First-principles data

formula & symmetry & system & theory & remark & result & lab value \\
\hline
Hf3NaN4 & Pm-3m, #221 & - & DFT (r2SCAN) & - & density 11.14 g/cm³; energy above competing phases 122 meV/atom; cohesive energy 6.52 eV/atom; states at Fermi level 0.12 per eV per atom & - \\
Ni3Tl2F8 & C2/m, #12 & - & r²SCAN+U & - & bulk modulus 37 GPa & - \\
L21 InMnPd2 & - & - & DFT (r2SCAN) & the magnetic order is undecided & largest atomic moment 4.22 μB; magnetisation 0.80 T; size of the spin polarisation at Fermi level 18 %; lead of parallel spins over the best other order 1 meV per magnetic atom & ordered moment 4.3 μB (powder, for Mn, neutron diffraction) \\
Tm2GaSi & P21/m & - & DFT (r2SCAN) & - & bulk modulus 89 GPa & - \\
hafnium disilicide & P6222, #180 & - & r²SCAN with the coupling to phonons & - & Sommerfeld coefficient γ in r2SCAN 3.37 mJ/(mol K²) & - \\
D019 Fe3Ga & P63/mmc & - & DFT (r2SCAN) & - & volume 12.2 Å³/atom & Fe3Ga (Pm-3m): volume 12.67 Å³/atom (diffraction) \\
GaTaRh2 (112) surface & I4/mmm, #139 & - & DFT (r2SCAN) & - & work function 4.53 eV & - \\
chalcopyrite SnBeAs2 & - & - & DD-r²SCANH with spin-orbit coupling & - & calculated band gap 1.24 eV & - \\
Bi4As2S3 & P-3m1, #164 & - & r²SCAN+rVV10 & - & density 7.37 g/cm³; energy above competing phases 39 meV/atom; cohesive energy 3.07 eV/atom; states at Fermi level 0.07 per eV per atom & - \\
InZn2AgTe4 & I-42m, #121 & - & AFQMC on the volume (with the RPA's size correction) & - & volume by AFQMC 30.68 Å³ per atom; correction by AFQMC to the volume -1.7 %; bulk modulus by AFQMC 51 GPa & - \\
Sr2AlTaO6 & P4/mmm & gap: own, wavelength: 589, thickness: 500 & r²SCAN with independent particles and r²SCAN0's gap, at long wavelengths & - & long-wave refractive index by independent particles 1.921; long-wave birefringence by independent particles 0.052 & - \\
VMgO3 & Cmcm, #63 & - & r²SCAN with the gap of HSE06, with independent particles & - & film's extinction coefficient k at 248 nm 0.19; film's refractive index n at 248 nm 1.78 & - \\
dilithium cyanamide (100) surface & I4/mmm, #139 & - & DFT (r2SCAN) & - & surface energy 0.42 J/m2 & - \\
Tl3BS3 & P21/m, #11 & temperature: 300 & Boltzmann equation in PBEsol & - & mean width of the phonons, as a share of their frequency, at 300 K by the Boltzmann equation in PBEsol 16.30 % & - \\
CdCu2SiTe2S2 & C2, #5 & - & r²SCAN+rVV10 & - & volume 22.9 Å³/atom & - \\
In3Te2 & R-3m & - & DFT (r2SCAN) & - & logarithmic mean energy of the phonons that couple in r2SCAN 8.4 meV; London penetration depth without defects in r2SCAN 55 nm; coherence length without defects in r2SCAN 1343 nm; product of λ and the phonons' mean square energy in r2SCAN 46 meV² & - \\